First-principles data

ZnBe<sub>2</sub>Se<sub>2</sub>Te [#119]; SevenNet-0 (machine-learned potential); wavenumber of the lowest-lying optical phonon at the Brillouin zone centre (negative if imaginary): 75.21 cm-1
stibnite-type Bi<sub>2</sub>S<sub>3</sub>, biaxial ε<sub>∥</sub> = +3%, (100) plane; DFT-LDA; directionally averaged hole effective mass (harmonic mean): 1.683 m₀
Cu<sub>2</sub>EuBaSe<sub>2</sub>F<sub>2</sub> [#99], biaxial ε<sub>∥</sub> = -2%, (001) plane; HSE06 hybrid DFT; highest spin magnetic moment among all atomic sites: 6.714 Bohr magnetons
Al8P5Sb3 [Amm2]; PET-OMat-S (machine-learned potential); wavenumber of the lowest-lying optical phonon at the Brillouin zone centre (negative if imaginary): 49.11 cm-1
Fe<sub>5</sub>B<sub>2</sub>Si [#140], at 3 GPa; PET-OMat-S (machine-learned potential); mean atomic volume: 9.5 A^3/atom
Ni<sub>5</sub>Co<sub>2</sub>Mn [#65]; DFT (PBEsol); near-Fermi-level density of states (DOS, window half-width ≈ 0.2 eV): 1.189 states/eV per atom; spin polarization around the Fermi energy: -38.97 %; highest spin magnetic moment among all atomic sites: 2.859 Bohr magnetons
Sn<sub>4</sub>Cu<sub>4</sub>Pt<sub>3</sub>NiSc<sub>4</sub> [#215]; r2SCAN meta-GGA; near-Fermi-level density of states (DOS, window half-width ≈ 0.4 eV): 0.335 states/eV per atom
PtLaSbO<sub>6</sub> [#149], -2.4% biaxial strain in (10-10), no Poisson relaxation; SevenNet-l3i5 (machine-learned potential); ΔE vs. the undeformed cell: 15.47 meV atom⁻¹; average in-plane normal stress (+ tensile, − compressive): -7.559 GPa
CdMn<sub>2</sub>Ti [#123]; rSCAN (remark: doubtful); near-Fermi-level density of states (DOS, window half-width ≈ 0.2 eV): 0.671 states/eV per atom; average electron speed at the Fermi level: 2.776 10⁵ m/s; spin polarization around the Fermi energy: -70.42 %; highest spin magnetic moment among all atomic sites: 2.936 Bohr magnetons
MgSr<sub>2</sub>Te<sub>3</sub> [#164], P3m1-ordered, unlike-pair fraction 33%; AM05; calculated VBM–CBM gap: 2.02 eV
GaAlTe<sub>2</sub> [#129], biaxial ε<sub>∥</sub> = -0.5%, (001) plane; v2-sregTM (remark: doubtful: the k-mesh, or the interpolation on it, may be too coarse); near-Fermi-level density of states (DOS, window half-width ≈ 0.2 eV): 0.437 states/eV per atom
Pd<sub>2</sub>USi<sub>2</sub> [#139], biaxial ε<sub>∥</sub> = +1.2%, (001) plane; DFT-LDA; mean atomic volume: 16.2 A^3/atom [expt.: unstrained Pd2USi2 (I4/mmm): volume = 17.67 Å³/atom (diffraction)]